DFT results

ordered K0.2Na0.8Cl in #71 by hybrid DFT (HSE06) -> length of lattice vector a 4.069 Å, b 5.879 Å, lattice parameter c 20.54 Å, ρ_calc 2.084 g cm⁻³, average distance from each atom to its closest neighbor 2.830 Å
Pb4GeS5 in #79, biaxial ε∥ = -0.8%, (001) plane by DFT (r2SCAN) -> length of lattice vector a 9.218 Å, lattice parameter c 5.965 Å, ρ_calc 6.957 g cm⁻³, average distance from each atom to its closest neighbor 2.762 Å, shortest Pb–neighbor distance in the first coordination shell 2.910 Å, distance from lead to the furthest atom in its first coordination sphere 3.049 Å
27H-carborundum by hybrid DFT (HSE06) -> length of lattice vector a 3.073 Å, lattice parameter c 67.86 Å, ρ_calc 3.238 g cm⁻³, average distance from each atom to its closest neighbor 1.882 Å, shortest Si–neighbor distance in the first coordination shell 1.881 Å, distance from silicon to the furthest atom in its first coordination sphere 1.890 Å [measured: a = 3.079, c = 67.996 Å (27H); SiC (phase not stated): density = 3.21 g/cm³ (platelets)]
tantalum(IV) selenide in #42 by r2SCAN+D3(BJ) -> length of lattice vector a 3.457 Å, b 13.03 Å, lattice parameter c 5.955 Å, ρ_calc 8.389 g cm⁻³, average distance from each atom to its closest neighbor 2.589 Å, shortest Se–neighbor distance in the first coordination shell 2.589 Å [measured: TaSe2 (α): density = 8.6 g/cm³]
FeCoPtNi in #10, biaxial ε∥ = -1%, (100) plane by DFT-PBEsol -> length of lattice vector a 4.365 Å, b 2.607 Å, lattice parameter c 4.357 Å, ρ_calc 12.94 g cm⁻³, average distance from each atom to its closest neighbor 2.539 Å, shortest Co–neighbor distance in the first coordination shell 2.539 Å
In4NPBi2 in #156 by DFT-PBEsol -> length of lattice vector a 3.672 Å, lattice parameter c 17.74 Å, ρ_calc 7.392 g cm⁻³, average distance from each atom to its closest neighbor 2.589 Å, shortest In–neighbor distance in the first coordination shell 2.160 Å, distance from indium to the furthest atom in its first coordination sphere 3.672 Å
Ta2VS2Se4 in #156 by r2SCAN+rVV10 (remark: doubtful: the cells may be in different spin or electronic states, so their differences needn't come from the stated change) -> length of lattice vector a 3.381 Å, lattice parameter c 19.53 Å, ρ_calc 6.811 g cm⁻³, average distance from each atom to its closest neighbor 2.527 Å
cesium monouranate in #139 by DFT (r2SCAN) -> length of lattice vector a 4.403 Å, lattice parameter c 14.98 Å, ρ_calc 6.495 g cm⁻³, average distance from each atom to its closest neighbor 2.350 Å, shortest Cs–neighbor distance in the first coordination shell 3.140 Å, distance from cesium to the furthest atom in its first coordination sphere 3.235 Å [measured: a = 4.4, c = 14.831 Å (ceramic, 298 K, hot-pressed sample, powder XRD), density = 6.57 g/cm³ (ceramic, 298 K, theoretical density from X-ray lattice parameters, hot-pressed sample, powder XRD)]
TaMnIr2 in #47, at 6 gigapascals by DFT-PBEsol (remark: not the ground state) -> length of lattice vector a 3.741 Å, b 3.845 Å, lattice parameter c 3.857 Å, ρ_calc 18.57 g cm⁻³, average distance from each atom to its closest neighbor 2.682 Å, shortest Mn–neighbor distance in the first coordination shell 2.682 Å
Zr2Mn3Ga in R-3m, at 5 GPa by DFT (r2SCAN) -> length of lattice vector a 4.861 Å, lattice parameter c 12.53 Å, ρ_calc 8.101 g cm⁻³, average distance from each atom to its closest neighbor 2.585 Å
CoAuCu4Sn6 in #164 by DFT (r2SCAN) -> length of lattice vector a 4.114 Å, lattice parameter c 15.47 Å, ρ_calc 8.953 g cm⁻³, average distance from each atom to its closest neighbor 2.598 Å
LaCuO3 in #167 by DFT (r2SCAN) -> length of lattice vector a 5.496 Å, lattice parameter c 13.16 Å, ρ_calc 7.247 g cm⁻³, average distance from each atom to its closest neighbor 2.053 Å [measured: a = 5.499, c = 13.217 Å (diffraction)]
IrCo4Ni2 in R3m, -2% biaxial strain in the (0001) plane by DFT (r2SCAN) -> length of lattice vector a 2.500 Å, lattice parameter c 43.21 Å, ρ_calc 11.61 g cm⁻³, average distance from each atom to its closest neighbor 2.464 Å, shortest Co–neighbor distance in the first coordination shell 2.449 Å, distance from cobalt to the furthest atom in its first coordination sphere 2.634 Å
Ni2SiO4 in Fd-3m by DFT (r2SCAN) -> length of lattice vector a 8.043 Å, ρ_calc 5.349 g cm⁻³, average distance from each atom to its closest neighbor 1.772 Å [measured: a = 8.02 Å (spinel, high-pressure phase), density = 5.348 g/cm³ (γ (spinel), 296 K, X-ray diffraction)]
Nb4Co5Ni3 in #6 by DFT (r2SCAN) -> length of lattice vector a 4.709 Å, b 7.737 Å, lattice parameter c 4.729 Å, ρ_calc 9.339 g cm⁻³, average distance from each atom to its closest neighbor 2.481 Å, β (conventional cell) 119.6 deg
W2VS3Se3 in #8, biaxial ε∥ = +3%, (100) plane by r2SCAN+D3(BJ) -> length of lattice vector a 15.40 Å, b 3.340 Å, lattice parameter c 7.569 Å, ρ_calc 6.992 g cm⁻³, average distance from each atom to its closest neighbor 2.421 Å, shortest W–neighbor distance in the first coordination shell 2.368 Å